Calculated properties

Formula  Symmetry  Case  Theory  Remark  Result  lab value
Cs3Li3Bi2  R-3m  -  GW (G₀W₀@PBEsol)  -  computed smallest direct gap 1.710 eV  -
BaVAsO6  P312  -  B3PW91  -  computed smallest direct gap 3.208 eV  -
Y4Se3SCl4  Fmm2  +0.75% shear deformation between [100] and [001]  HSE06+D3(BJ)  -  computed smallest direct gap 3.337 eV; ΔE vs. the undeformed cell 0.037 meV atom⁻¹; shear stress component 0.059 GPa  -
Rb4HCl2Br  P2/m  -  PBEsol0  -  computed smallest direct gap 5.330 eV  -
BeIn2SiN4  I-42m  -  revM11  -  computed smallest direct gap 8.126 eV  -
KLiSe  P4/nmm  -  PBEsol  -  computed smallest direct gap 2.606 eV  -
Cs3SO4H  P-43m  -  HSE06  -  computed smallest direct gap 4.134 eV  -
CdO  R3m  -  HSE06  -  computed smallest direct gap 1.052 eV  CdO (Fm-3m): smallest direct gap = 2.22 eV (polycrystal, optical, degenerate n-type, annealed at 800 C, Burstein shifted, photocurrent spectroscopy)
Rb2SnCd2Te4  C2/m  with the lattice vectors of Rb2SnZn2Te4  MS0  -  computed smallest direct gap 1.260 eV  -
ZrSiC2  P3m1  (0001) plane strained biaxially by +2.4%  GW (G₀W₀@r2SCAN)  -  computed smallest direct gap 1.469 eV  -
In2Ga2BAs5  I-4m2  -  HSE06  -  computed smallest direct gap 0.616 eV  -
t-HfO2  -  +1.5% axial strain in the [001] direction  HSE06  -  computed smallest direct gap 6.457 eV; ΔE vs. the undeformed cell 2.052 meV atom⁻¹; σ (uniaxial, tension positive) 4.350 GPa  unstrained HfO2 (monoclinic, P21/c): smallest direct gap = 5.61 eV (powder, 300 K, diffuse reflectance)
Cu3Sc3SiSe8  P-4  -1.2% biaxial strain in the (001) plane  HSE06  -  computed smallest direct gap 2.562 eV; ΔE vs. the undeformed cell 0.666 meV atom⁻¹; mean in-plane stress σ∥ (positive = tensile) -0.350 GPa  -
RbNaNb2O6  Pm  -  HSE06  doubtful: the cell's symmetry or starting geometry may have kept it from a lower structure  computed smallest direct gap 3.482 eV  -
TlNbOBr4  C2  +1.8% shear deformation between [010] and [100]  r2SCAN+rVV10  -  computed smallest direct gap 1.575 eV  -
Sr3Ca3SnS8  R-3m  -  HSE06  -  computed smallest direct gap 2.106 eV  -
Na2Bi2O2SSe  P4mm  +0.75% axial strain in the [001] direction  DD-RSH-CAM  -  computed smallest direct gap 2.374 eV  -
Na3TeF  Pm-3m  pressurized to 6 GPa  HSE06  -  computed smallest direct gap 4.257 eV  -
Al3P2As  I-4m2  (001) plane strained biaxially by +0.5%  r2SCAN  -  computed smallest direct gap 2.212 eV  -
Mg2Hg5Te7  R3m  -  HISS  -  computed smallest direct gap 0.618 eV  -
HfZrN2O  I4mm  pressurized to 12 GPa  LDA  -  computed smallest direct gap 2.091 eV  -
SrCa5Te6  C2/m  -  MS-B86bl  -  computed smallest direct gap 2.615 eV  -
GaPO4  I-4  -  HSE06  -  computed smallest direct gap 7.011 eV  GaPO4 (P3121): band gap = 7.1 eV
Hf2GePtS8  C2/m  -  r2SCAN  -  computed smallest direct gap 0.824 eV  -
BaSr2S3  P-3m1  -  r2SCAN  -  computed smallest direct gap 3.051 eV  -
NaSrAlF6  P312  -  DD-r2SCANH  -  computed smallest direct gap 13.38 eV  -
Sr4SbTe2Cl  I4/mmm  -2.4% biaxial strain in the (100) plane  r2SCAN50  -  computed smallest direct gap 3.566 eV  -
BN  F-43m  +1.2% axial strain in the [111] direction  LMBJ  -  computed smallest direct gap 9.996 eV  BN (hexagonal (layered), P63/mmc): smallest direct gap = 6.42 eV (film, 300 K, photocurrent excitation spectroscopy)
Rb2LuGaBr6  R-3  -  HSE06  -  computed smallest direct gap 4.363 eV  -
Au2AsPO8  C2  -  DD-r2SCANH  -  computed smallest direct gap 4.670 eV  -
h-MgO  P63/mmc  -  DD-r2SCANH  -  computed smallest direct gap 6.907 eV  MgO (magnesia, Fm-3m): band gap = 7.8 eV
γ-Ge3N4  -  pressurized to 5 GPa  B1WC  -  computed smallest direct gap 3.475 eV  -